Computed values

At the r2SCAN meta-GGA level, TaCo9Al2 (space group P4/mmm, #123) shows an average volume per atom of 11.7 Å^3/atom.

According to r2SCAN+rVV10, Rb3PaNp2Te6 (space group C2/m, #12) has an average volume per atom of 38.4 Å^3/atom.

At the r2SCAN+rVV10 level, Tl8I4Br3F (space group C2/m, #12) shows an average volume per atom of 36.7 Å^3/atom.

According to r2SCAN meta-GGA, CoNiCu (space group P4/nmm) has an average volume per atom of 10.9 Å^3/atom.

At the r2SCAN meta-GGA level, Zr6Sn2C (space group Fm-3m) shows an average volume per atom of 20.5 Å^3/atom.

According to r2SCAN+rVV10, TlAmSe2 (space group R-3m, #166) has an average volume per atom of 29.6 Å^3/atom.

According to r2SCAN meta-GGA, Hf8RhPd3 (space group P4/mmm, #123) has an average volume per atom of 19.1 Å^3/atom.

At the r2SCAN meta-GGA level, Fr2PtH6 (space group Fm-3m) shows an average volume per atom of 21.3 Å^3/atom.

According to r2SCAN meta-GGA, EuCu5In (space group R-3m, #166) has an average volume per atom of 15.8 Å^3/atom. Measurements on EuCu5In (R-3m) find a volume of 16.35 Å³/atom (293 K, diffraction).

At the r2SCAN+U level, CsFe2P5O16 (space group Pc, #7) shows an average volume per atom of 14.2 Å^3/atom.

According to r2SCAN meta-GGA, TaIrCuAl (space group F-43m, #216) has an average volume per atom of 14.6 Å^3/atom.

According to r2SCAN+rVV10, RbCeCoSe3 (space group Cmcm, #63) has an average volume per atom of 28.8 Å^3/atom.

At the r2SCAN meta-GGA level, MnHf2S4 (space group C2/m, #12) shows an average volume per atom of 19.2 Å^3/atom.

At the r2SCAN meta-GGA level, AgCuIrF6 (space group P42nm, #102) shows an average volume per atom of 13.4 Å^3/atom.

At the r2SCAN meta-GGA level, LiB (lithium monoboride) (space group P63/mmc, #194) shows an average volume per atom of 10.9 Å^3/atom.

According to r2SCAN meta-GGA, SrGa2P2 (space group P21/c, #14) has an average volume per atom of 22.5 Å^3/atom.

According to r2SCAN meta-GGA, La3Sc2S7 (space group C2/m, #12) has an average volume per atom of 23.5 Å^3/atom.

At the r2SCAN meta-GGA level, Mn2Ga3 (space group P4/m, #83) shows an average volume per atom of 14.4 Å^3/atom.

At the r2SCAN meta-GGA level, Au5Ge2 (space group C2/c, #15) shows an average volume per atom of 19.0 Å^3/atom.

According to r2SCAN+rVV10, La6AsTe3S2 (space group C2/m, #12) has an average volume per atom of 30.1 Å^3/atom.

At the r2SCAN meta-GGA level, Fe2Pd2Pt5 (space group C2/m, #12) shows an average volume per atom of 14.7 Å^3/atom.

At the r2SCAN meta-GGA level, EuScGe (space group I4/mmm, #139) shows an average volume per atom of 25.6 Å^3/atom.

According to r2SCAN meta-GGA, Ca2NiPd3As4 (space group P-4m2, #115) has an average volume per atom of 18.5 Å^3/atom.

According to r2SCAN+rVV10, Na5SrBr7 (space group Cmcm, #63) has an average volume per atom of 27.1 Å^3/atom.